Within anisotropic Eliashberg theory in r²SCAN, V5B6 (space group Cmmm) is found to have a superconducting temperature by anisotropic Eliashberg theory in r2SCAN, with any correction for spin-orbit coupling of 0.0 K.
Within r²SCAN, Hf2Co (space group I4/mcm) is found to have a density of 12.85 g/cm³, an energy above competing phases of 63 meV/atom, a cohesive energy of 6.03 eV/atom and a states at Fermi level of 0.67 per eV per atom.
Bi2MgSnO6 (space group R3) was studied in r²SCANh, where its volume equals 13.3 Å³/atom.
Within r²SCAN+rVV10, Cs3SbS3 (space group P2_13) is found to have a static permittivity of 8.5.
Within r²SCAN, YBi(AsO4)2 (space group I-4m2) is found to have a lattice thermal conductivity along a at 300 K by the Boltzmann equation in r2SCAN of 4.54 W/(m K), a lattice thermal conductivity along b at 300 K by the Boltzmann equation in r2SCAN of 4.54 W/(m K), a lattice thermal conductivity along c at 300 K by the Boltzmann equation in r2SCAN of 6.75 W/(m K), a free path beyond which half of the heat is carried at 300 K by the Boltzmann equation in r2SCAN of 27.7 nm, a mean lattice thermal conductivity with one isotope of each element at 300 K by the Boltzmann equation in r2SCAN of 5.28 W/(m K) and a share of the heat-carrying phonons' scattering that is by four-phonon collisions at 300 K by the Boltzmann equation in r2SCAN of 8.3 %.
Within r²SCAN, a (01-1)-oriented YZr5O12 surface (space group P1) is found to have a surface energy of 1.33 J/m2.
Ba4Bi2O (space group I4mm) was studied in r²SCAN, where its shear modulus equals 20 GPa and its Young's modulus equals 49 GPa.
The (10-11) surface of Ta2Ni3Si (space group P63/mmc) was studied in r²SCAN, where its surface energy equals 2.77 J/m2.
Ba2CuIrO6 (space group I4/m) was studied in r²SCAN with the gap of HSE06, with independent particles, where its film's extinction coefficient k at 248 nm equals 0.35 and its film's refractive index n at 248 nm equals 1.74.
Within r²SCAN+rVV10, ZnBeGe2N4 (space group I-4) is found to have a shear modulus of 124 GPa and a Young's modulus of 309 GPa.
ZrTi3N (space group Cmcm) was studied in r²SCAN, where its shear modulus equals 64 GPa and its Young's modulus equals 164 GPa.
Within HSE06, Hf7TiO16 (space group P1) (temperature: 300) is found to have a lattice thermal conductivity in its best direction at 300 K by the Boltzmann equation in HSE06 of 4.04 W/(m K), a mean lattice thermal conductivity with one isotope of each element at 300 K by the Boltzmann equation in HSE06 of 3.52 W/(m K), a share of the heat-carrying phonons' scattering that is by four-phonon collisions at 300 K by the Boltzmann equation in HSE06 of 7.0 %, a free path beyond which half of the heat is carried at 300 K by the Boltzmann equation in HSE06 of 24.3 nm, a lattice thermal conductivity along a at 300 K by the Boltzmann equation in HSE06 of 3.73 W/(m K) and a lattice thermal conductivity along b at 300 K by the Boltzmann equation in HSE06 of 3.69 W/(m K).
Within Boltzmann equation in r²SCAN, TiSi2O6 (space group C2/c) is found to have a share of the lattice thermal conductivity that is tunnelling between modes at 300 K by the Boltzmann equation in r2SCAN of 4.52 % and a mean width of the phonons, as a share of their frequency, in r2SCAN at 300 K of 1.2 %.
a (110)-oriented AgMg2InS4 surface (space group Pmn2_1) was studied in r²SCAN, where its surface energy equals 0.47 J/m2.
La2ReO5 (space group I4/m) was studied in HSE06, where its energy of formation equals -2.89 eV/atom.
Ag2CdGeSe3S (space group Cm) was studied in r²SCAN+rVV10, where its density equals 5.55 g/cm³, its energy above competing phases equals 22 meV/atom and its cohesive energy equals 3.22 eV/atom.
BaGeTeO6 (space group P312) was studied in r²SCAN+U, where its density equals 5.44 g/cm³ and its energy above competing phases equals -55 meV/atom.
Ti2GaC MAX phase (space group P6_3/mmc) (temperature: 300) was studied in r²SCAN, where its share of the heat-carrying phonons' scattering that is by four-phonon collisions at 300 K by the Boltzmann equation in r2SCAN equals 8.1 % and its free path beyond which half of the heat is carried at 300 K by the Boltzmann equation in r2SCAN equals 48.3 nm.
Within HSE06, Sr2GaSbO6 (space group I4/m) is found to have a calculated band gap of 3.24 eV. Experiment gives Sr2GaSbO6 (I4/m) a band gap of 3.83 eV (B-site ordered tetragonal double perovskite, powder, 300 K, diffuse reflectance).
Within r²SCAN, Zr4C3N (space group R-3m) is found to have a density of 6.70 g/cm³, an energy above competing phases of 7 meV/atom, a cohesive energy of 7.58 eV/atom and a states at Fermi level of 0.14 per eV per atom.
Within AMSET without the carriers' screening of phonons (r²SCAN's bands fitted to HSE06's, with spin-orbit coupling), CdAlSbTe (space group R3m) is found to have a share of polar phonons in the pure crystal's scattering of holes at 600 K of 92 %, a ratio of the best axis's peak power factor with holes at 600 K by AMSET to the worst axis's at that doping of 1.3, a peak power factor with holes at 600 K by AMSET along the best axis of 17.4 μW/(cm K²), a conductivity with 10¹⁹ holes per cm³ at 600 K by AMSET of 66 S/cm and a mobility with 10¹⁹ holes per cm³ at 600 K by AMSET of 41 cm²/(V s).
Within r²SCAN, AlTaO4 (space group C2/m) is found to have a density of 6.41 g/cm³, an energy above competing phases of 10 meV/atom and a cohesive energy of 7.00 eV/atom. Experiment gives AlTaO4 (alumotantite, Pbcn) a density of 7.47 g/cm³.
Within MPB, on r²SCAN with the gap of HSE06, trirutile MgTa2O6 is found to have a shortest wavelength at which a waveguide's dispersion is anomalous of 602 nm.
cubic Laves phase LuCo2 (space group Fd-3m) was studied in GGA-PBEsol, where its mean spin polarisation of a current that phonons alone scatter equals 69 %, its largest spin polarisation along any direction of a current that phonons alone scatter equals 69 %, its size of the mean spin polarisation of a current that phonons alone scatter equals 69 % and its phonon-limited resistivity at 300 K along the best direction equals 26.97 μΩ cm.
Within r²SCAN, Hf3GeO8 (space group P-43m) is found to have a density of 9.57 g/cm³, an energy above competing phases of 13 meV/atom and a cohesive energy of 7.11 eV/atom.
LuAl3C3 (space group P63/mmc) was studied in TASK, where its calculated excess of the least direct gap over the band gap in TASK equals 1.23 eV.
Ba2NiSi3 (space group P-62m) was studied in r²SCAN, where its phonon-limited resistivity at 300 K along the best direction equals 20.66 μΩ cm.
Within HSE06, chalcopyrite CuGaTe2 is found to have a calculated band gap of 1.33 eV. Experiment gives CuGaTe2 (I-42d) a band gap of 1.2 eV.
Within r²SCAN+rVV10, PbBi2Nb2O9 (space group I4/mmm) is found to have a volume of 13.3 Å³/atom. Measurements on it find a volume of 13.78 Å³/atom (diffraction).
Mg2Al2Se5 (space group P-3m1) was studied in HSE06, where its calculated band gap equals 2.07 eV.
Within r²SCAN, ScMn2Ga5 (space group I4/mmm) is found to have an energy of formation of -0.37 eV/atom.
Pb3CrO6 (space group Cmc2_1) was studied in GGA-PBEsol, where its least principal strain coefficient in a field along the polar axis equals -1.8 pC/N, its largest coupling of a shear thickness vibration equals 9.4 %, its largest transverse coefficient e31,f of a clamped film equals 0.72 C/m² and its largest harvesting figure e31,f²/ε equals 3.1 GPa.